Computed values

DFT-HSE06 predicts that NbSe2Cl2 (P-1, #2) has a calculated band-gap energy of 1.88 eV.
DFT-HSE06 gives InGaS3 (Cmc21, #36) a calculated band-gap energy of 2.97 eV. When InGaS3 (P61) is measured, the band gap is 2.73 eV (imaging spectroscopic ellipsometry).
DFT-HSE06 predicts that α-gallium oxyhydroxide has a calculated band-gap energy of 5.46 eV. Experimentally, GaO(OH) (α, Pnma) has an optical gap of 5.27 eV (direct allowed transition, sol-gel dip-coated film on quartz, UV-VIS absorption).
DFT-r2SCAN gives PbTiF6 (R-3, #148) a calculated band-gap energy of 4.80 eV.
r²SCAN+rVV10 predicts that SnRu6Mo12Se24 (P-1) has a calculated band-gap energy of 0.00 eV.
DFT-PBEsol predicts that Ca2H2S3 (P-3m1, #164) has a calculated band-gap energy of 2.51 eV.
GW (G0W0@r²SCAN) gives sodium yttrium oxide (R-3m, #166) a calculated band-gap energy of 6.86 eV.
DFT-r2SCAN gives lanthanum fluorosulfide (P4/nmm, #129) a calculated band-gap energy of 1.87 eV. When it is measured, the band gap is 2.71 eV (powder, diffuse reflectance).